DFT results

delafossite CoPdO2 (space group R-3m, rhombohedral) was studied in PBE, where its volume equals 10.5 Å3/atom.
Within r2SCAN, hexagonal Ti2Ga (space group P6_3/mmc, hexagonal) is found to have a volume of 16.1 Å3/atom. In the lab, it shows a volume of 16.15 Å³/atom (diffraction).
karrooite (MgTi2O5) was studied in HSE06+D3, where its volume equals 11.0 Å3/atom. Experimentally, MgTi2O5 (Cmcm) has a volume of 11.37 Å³/atom (diffraction).
chalcopyrite AgGaSe2 (space group I-42d, tetragonal) was studied in r²SCAN+D3, where its volume equals 24.4 Å3/atom. Experimentally, it has a volume of 24.26 Å³/atom (diffraction).